DFT results

[DFT (LDA)] hexagonal ScB2N3 (#193) (remark: without LO-TO splitting): highest optical phonon frequency at Γ = 1252 cm⁻¹
[r2SCAN+rVV10] monoclinic ordered W0.5Mo0.5O3 (#11) (remark: doubtful: it includes the strain energy of another functional's geometry): heat of formation = -2.18 eV atom⁻¹
[DFT (PBE)] MnPtAlSn (F-43m), on the lattice of MnNiAlSn: total magnetic moment per atom = 0.86 μB/atom
[mBJ] rhombohedral ordered CdS0.6Se0.4 (#160), under 2 GPa: me* = 0.22 m_0
[DFT (PBE)] KNa2SbCl6 (P4/m): me* = 0.26 m_0
[PET-MAD-S 1.6 (machine-learned potential)] orthorhombic In3AuP4 (#47): lowest zone-centre optic mode frequency (negative when imaginary) = -225.7 cm⁻¹
[PET-OMAD-S (machine-learned potential)] rock-salt SnS (Fm-3m): K0 = 62 GPa [measured: SnS (Pnma): bulk modulus 36.6 GPa (synchrotron powder XRD under pressure)]
[DFT (PBEsol)] hexagonal molybdenum mononitride (#186): V/N = 11.5 Å^3/atom
[DFT (PBEsol)] trigonal ordered Cd0.5Hg0.5S0.5Se0.5 (#156) (remark: doubtful): isotropic shear modulus μ (Hill approximation) = 14.64 GPa, VRH Young's modulus = 40.32 GPa, second-order elastic constant C11 = 75.57 GPa, second-order elastic constant C12 = 48.03 GPa, second-order elastic constant C13 = 39.48 GPa, second-order elastic constant C33 = 87.66 GPa
[SevenNet-0 (machine-learned potential)] rhombohedral ordered ZnIn0.5Al1.5O4 (#166): V/N = 10.6 Å^3/atom
[MACE-MPA-0 (machine-learned potential)] tetragonal Hf2NbTiO8 (#115) (remark: without LO-TO splitting): highest optical phonon frequency at Γ = 679 cm⁻¹
[rVV10] CuZnO2 (P3m1) (remark: doubtful: it includes the strain energy of another functional's geometry): heat of formation = -1.09 eV atom⁻¹
[PET-OMAD-S (machine-learned potential)] γ-CuTi-type ZrAg, (100) plane strained biaxially by -1% (remark: without LO-TO splitting): highest optical phonon frequency at Γ = 214 cm⁻¹
[DFT (PBE)] monoclinic RuNi3Si4 (#6): density = 6.410 g cm⁻³, mean nearest-neighbor separation = 2.324 Å, a = 5.436 Å, b = 3.078 Å, c lattice constant = 6.030 Å, ∠(a, c) of the conventional cell = 90.15 °
[DFT (PBEsol)] orthorhombic PtCoGeSi (#26) (remark: doubtful: it includes the strain energy of another functional's geometry): heat of formation = -0.54 eV atom⁻¹
[PBE+D3(BJ)] SiS2-type beryllium bromide, uniaxially strained by -3.6% along [001], zero transverse strain: calculated band gap Eg = 5.30 eV